Crystal, Symmetry, System, Theory, Remark, Result, experimental value
CrSeI, Pmmn, transition: Curie, "HSE06 fit to orders, Monte Carlo", -, TC from Jij fitted to HSE06 energies of spin configurations 173 K, -
Au2SnMoS6, P1, -, r²SCAN+rVV10, -, enthalpy of formation -0.5 eV atom⁻¹, -
CuNiHfO4, Pc, -, r²SCAN+U, -, volume magnetization μ0M 0.00 T, -
LaAgSb2O5, P21, -, r²SCAN+rVV10, -, enthalpy of formation -2.0 eV atom⁻¹, -
CoSi2P3, Imm2, -, GGA-PBEsol, -, Allen–Dynes logarithmic average frequency 15.1 meV; λL (clean limit) 64 nm; clean-limit coherence length 369 nm; superconducting gap variation over the Fermi surface 42 %; product λ⟨ω²⟩ of EPC constant and mean square phonon frequency 320 meV², -
Bi2SbTe5, C2/m, -, r²SCAN+rVV10, -, atomic volume 34 Å³/atom, -
Fr2KSb, F-43m, -, the RPA on the bulk modulus (on r²SCAN's orbitals), -, B_RPA 14 GPa, -
tellurium dioxide, Pbcn, -, the RPA on formation and cohesion (on r²SCAN's orbitals), -, ΔEf^RPA -1.06 eV atom⁻¹; RPA cohesive energy 3.44 eV atom⁻¹, "TeO2 (P41212): formation enthalpy -77.69 kcal/mol (298 K), cohesive energy 241.8 kcal/mol, or 3.495 eV per atom"
CuMg4V2O10, P1, -, HSE06, -, enthalpy of formation -2.4 eV atom⁻¹, -
MgBO2F, I-42m, -, r²SCAN, -, atomic volume 9 Å³/atom, -
ScRuN, P4/mmm, -, r²SCAN, -, D_calc 7.19 g/cm^3; E_hull (compound itself excluded from the hull) 167 meV atom⁻¹; cohesive energy 6.32 eV atom⁻¹, -
Sc3O5, P-6m2, -, r²SCAN, the magnetic order is undecided, max. atomic moment 0.44 μB; volume magnetization μ0M 0.12 T; energy advantage of parallel spin alignment over the best alternative arrangement 0.0 meV per magnetic atom, -
TlCu3Ti2Te5, Cmcm, -, r²SCAN, -, D_calc 6.95 g/cm^3; E_hull (compound itself excluded from the hull) 117 meV atom⁻¹; cohesive energy 3.55 eV atom⁻¹; DOS(EF) 0.03 per eV per atom, -
MgFe2Ni3Sb3, Imm2, -, r²SCAN, -, G-modulus 52 GPa; Young's modulus E 135 GPa, -
MnAl3N4 (20-1) surface, Cm, -, r²SCAN, may be polar, surface formation energy 2.3 J m-2, -
C15 ScIr2, Fd-3m, -, r²SCAN, -, D_calc 14.32 g/cm^3; E_hull (compound itself excluded from the hull) 37 meV atom⁻¹; cohesive energy 6.90 eV atom⁻¹; DOS(EF) 0.61 per eV per atom, -
Bi4Fe3O12, I-43d, "double counting: following, bands: pbesol, kelvin: 600", "PBEsol+DMFT at 600 K, paramagnetic", -, calculated energy gap of the paramagnetic state from dynamical mean-field theory 0.7 eV; largest persistent on-site moment along one axis in the paramagnetic DMFT solution 3.79 μB; maximum instantaneous local moment along a single axis (DMFT) 3.91 μB, -
Sc4Se5, C2/m, -, r²SCAN+rVV10, -, D_calc 4.82 g/cm^3; E_hull (compound itself excluded from the hull) 19 meV atom⁻¹; cohesive energy 5.32 eV atom⁻¹; DOS(EF) 0.43 per eV per atom, -
SiS3, Cm, -, r²SCAN+rVV10, -, magnetization M 0.0 μ_B/atom, -
MnV11N6H2, P1, -, GGA-PBEsol, -, D_calc 6.34 g/cm^3; E_hull (compound itself excluded from the hull) 45 meV atom⁻¹; DOS(EF) 0.67 per eV per atom, -
Sc4MoN4, I4/m, -, r²SCAN, -, enthalpy of formation -1.7 eV atom⁻¹, -
Ta3Mo3C, Fd-3m, -, r²SCAN, -, atomic volume 15 Å³/atom, -
vanadium monoxide, Pmmn, -, r²SCAN+rVV10, -, D_calc 5.78 g/cm^3; cohesive energy 6.17 eV atom⁻¹, "VO (Fm-3m): density 5.758 g/cm³; VO (cubic, Fm-3m): cohesive energy 6.1555 eV per atom (0 K)"
magnesium orthosilicate, P4/nmm, -, r²SCAN, -, atomic volume 12 Å³/atom, "Mg2SiO4 (Pnma): volume 10.36 Å³/atom (295 K, diffraction)"
Fe7Si3O10(OH)8, P1, -, r²SCAN+U+rVV10, -, atomic volume 10 Å³/atom, -
Zr3Mo2Co2Si2, Amm2, -, r²SCAN, -, max. atomic moment 1.75 μB; volume magnetization μ0M 0.00 T; unsigned degree of spin polarisation at EF 0.00 %; energy advantage of parallel spin alignment over the best alternative arrangement -11 meV per magnetic atom, -
ZrTa2Ge3, Pbam, -, r²SCAN, -, D_calc 10.46 g/cm^3; E_hull (compound itself excluded from the hull) 150 meV atom⁻¹; cohesive energy 5.95 eV atom⁻¹; DOS(EF) 0.47 per eV per atom, -
TlRuO4, P-1, -, r²SCAN, -, enthalpy of formation -0.9 eV atom⁻¹, -
MnFe (10-14) surface, R-3m, -, r²SCAN, -, surface formation energy 1.9 J m-2, -
BaCo4O5, I-4, -, r²SCAN, -, atomic volume 13 Å³/atom, -
UIr2, P63/mmc, -, r²SCAN, -, enthalpy of formation -0.6 eV atom⁻¹, -
SrCuS2O6, P21, -, r²SCAN, -, magnetization M 0.0 μ_B/atom, -